DFT results

MgHgSi2P4 (I-4, #82), Ag substituting for Hg (Ag_Hg), substituted fraction x = 1/5 by rMS-RPBEl => calculated maximum gap around the Fermi energy 1.389 eV, calculated HOMO-LUMO energy gap ΔEHL 0.000 eV
Mg3Cd3S4Te2 (P3m1, #156), Se substituting for Te (Se_Te) (next to 1 Cd and 3 Mg), substituted fraction x = 1/8 by HSE06 hybrid DFT => calculated maximum gap around the Fermi energy 0.875 eV, calculated HOMO-LUMO energy gap ΔEHL 0.875 eV
vacancy-ordered double perovskite K2TiCl6 (Fm-3m) by HSE12s => calculated maximum gap around the Fermi energy 3.624 eV, calculated HOMO-LUMO energy gap ΔEHL 3.624 eV
GeS2 (germanium disulfide) (Fdd2, #43), Se substituting for Ge (Se_Ge) (site 1 of 2), substituted fraction x = 1/12 by DSH => calculated maximum gap around the Fermi energy 3.377 eV, calculated HOMO-LUMO energy gap ΔEHL 3.377 eV; vs experimental value: undoped GeS2 (phase not stated): band gap 3.4 eV
Fr4ClBr3 (Pm-3m), neutral Br vacancy, 32-atom cell by DD-RSH-CAM => calculated maximum gap around the Fermi energy 4.921 eV, calculated HOMO-LUMO energy gap ΔEHL 1.467 eV, total spin magnetic moment of the cell 1 Bohr magnetons, maximum site-projected spin moment 0.010 Bohr magnetons
GaAl6N3P4 (R3m, #160) by HISS => calculated maximum gap around the Fermi energy 0.602 eV, calculated HOMO-LUMO energy gap ΔEHL 0.602 eV
Ga3AlSe4 (P3m1) by LC-ωPBE => calculated maximum gap around the Fermi energy 6.119 eV, calculated HOMO-LUMO energy gap ΔEHL 6.119 eV
hexagonal potassium bismuthide (P6_3/mmc, #194), As substituting for Bi (As_Bi), substituted fraction x = 1/6 by r2SCAN meta-GGA => calculated maximum gap around the Fermi energy 0.439 eV, calculated HOMO-LUMO energy gap ΔEHL 0.439 eV
Mg3Cd3SSe5 (Cm), Al substituting for Cd (site 2 of 3), 1 in 9 by HSE06 hybrid DFT => calculated maximum gap around the Fermi energy 2.517 eV, calculated HOMO-LUMO energy gap ΔEHL 0.000 eV
YBiO2F2 (P-4m2, #115), neutral O self-interstitial (O_i), 24-atom simulation cell by PBE0-1/3 => calculated maximum gap around the Fermi energy 4.706 eV, calculated HOMO-LUMO energy gap ΔEHL 4.706 eV
ZnGeO3 (Pnma), Pd substituting for Ge, 1 in 8 by PBEsol+U => calculated maximum gap around the Fermi energy 1.799 eV, calculated HOMO-LUMO energy gap ΔEHL 1.799 eV
ScNiAlO4 (Imma, #74), neutral vacant O site (Va_O) (2-fold site), 28-atom simulation cell by r2SCAN+rVV10 (remark: not the ground state) => calculated maximum gap around the Fermi energy 0.386 eV, calculated HOMO-LUMO energy gap ΔEHL 0.386 eV
ZnTiSiO5 (Cc, #9), Bi substituting for Si (Bi_Si), substituted fraction x = 1/4 by DFT (PBEsol) => calculated maximum gap around the Fermi energy 1.853 eV, calculated HOMO-LUMO energy gap ΔEHL 0.274 eV
Sn2BiTaO6 (R3, #146) by GW (G0W0 from HSE06) => calculated maximum gap around the Fermi energy 3.696 eV, calculated HOMO-LUMO energy gap ΔEHL 3.696 eV
In5Ga2AsSb6 (P1, #1) by CAM-B3LYP => calculated maximum gap around the Fermi energy 2.175 eV, calculated HOMO-LUMO energy gap ΔEHL 2.175 eV
KLaTi2O6 (Amm2, #38), Se substituting for O (Se_O) (site 3 of 3), substituted fraction x = 1/24 by GW (G0W0 from r2SCAN) => calculated maximum gap around the Fermi energy 3.554 eV, calculated HOMO-LUMO energy gap ΔEHL 3.554 eV
ZnTa2O6 (zinc tantalate) (P4_2/mnm, #136), C substituting for O (C_O) (site 1 of 2), substituted fraction x = 1/24 by HISS => calculated maximum gap around the Fermi energy 2.794 eV, calculated HOMO-LUMO energy gap ΔEHL 2.794 eV, total spin magnetic moment of the cell 2 Bohr magnetons, maximum site-projected spin moment 1.064 Bohr magnetons; vs experimental value: undoped ZnTa2O6 (Pbcn): band gap 4.36 eV
RbTlIn2I4 (P2/m) by DFT-LDA => calculated maximum gap around the Fermi energy 1.965 eV, calculated HOMO-LUMO energy gap ΔEHL 1.965 eV
tetragonal PbTiO3 (P4mm), Lu substituting for Ti, 1 in 8 by HSE06 hybrid DFT => calculated maximum gap around the Fermi energy 3.123 eV, calculated HOMO-LUMO energy gap ΔEHL 0.000 eV
orthorhombic CuGeO3 (Pmma), Bi substituting for Ge, 12.5% Bi by HSE06+D3(BJ) (remark: not the ground state; doubtful) => calculated maximum gap around the Fermi energy 1.383 eV; vs experimental value: undoped CuGeO3 (orthorhombic chain germanate, Pmma): band gap 3.5 eV (optical absorption)
ScHfTaO6 (P4_2nm, #102) by r2SCAN meta-GGA => calculated maximum gap around the Fermi energy 3.983 eV, calculated HOMO-LUMO energy gap ΔEHL 3.983 eV
KCdFCl2 (P2_1/m, #11), neutral vacant Cd site (Va_Cd), 30-atom simulation cell by HISS => calculated maximum gap around the Fermi energy 4.700 eV, calculated HOMO-LUMO energy gap ΔEHL 4.700 eV
PdSe6Br2 (P-1), neutral Se vacancy (site 2 of 3), 27-atom cell by HSE06+D3(BJ) => calculated maximum gap around the Fermi energy 1.403 eV, calculated HOMO-LUMO energy gap ΔEHL 1.403 eV
CaPS3 (P2_1/c, #14) by HSE06 hybrid DFT => calculated maximum gap around the Fermi energy 4.295 eV, calculated HOMO-LUMO energy gap ΔEHL 4.295 eV
Rb3FeO3 (C2/m, #12), Ni substituting for Fe (Ni_Fe), substituted fraction x = 1/4 by HISS => calculated maximum gap around the Fermi energy 3.790 eV, calculated HOMO-LUMO energy gap ΔEHL 3.790 eV, total spin magnetic moment of the cell 2 Bohr magnetons, maximum site-projected spin moment 3.938 Bohr magnetons
FrCdCl3 (Pm-3m, #221), Li substituting for Cd (Li_Cd), substituted fraction x = 1/8 by r2SCAN meta-GGA => calculated maximum gap around the Fermi energy 2.907 eV, calculated HOMO-LUMO energy gap ΔEHL 0.000 eV
Cs5KBi2 (P-6m2) by r2SCAN0 => calculated maximum gap around the Fermi energy 0.979 eV, calculated HOMO-LUMO energy gap ΔEHL 0.979 eV
Ca2SnTe3 (Immm, #71) by HSE06 hybrid DFT => calculated maximum gap around the Fermi energy 1.535 eV, calculated HOMO-LUMO energy gap ΔEHL 1.535 eV
Pb6S4SeTe (Cm, #8) by DSH => calculated maximum gap around the Fermi energy 1.323 eV, calculated HOMO-LUMO energy gap ΔEHL 1.323 eV
SrAsH (R3m, #160), neutral O in an interstitial position (O_i), 48-atom simulation cell by evGW@r2SCAN => calculated maximum gap around the Fermi energy 1.924 eV, calculated HOMO-LUMO energy gap ΔEHL 1.924 eV
Cd2HgSe3 (P2_1, #4), neutral vacant Se site (Va_Se) (site 2 of 3), 24-atom simulation cell by HSE06 hybrid DFT => calculated maximum gap around the Fermi energy 1.632 eV, calculated HOMO-LUMO energy gap ΔEHL 1.632 eV
In4Ga4S3Se5 (P3m1, #156), neutral vacant Se site (Va_Se) (site 1 of 5), 48-atom simulation cell by r2SCAN+rVV10 => calculated maximum gap around the Fermi energy 0.980 eV, calculated HOMO-LUMO energy gap ΔEHL 0.980 eV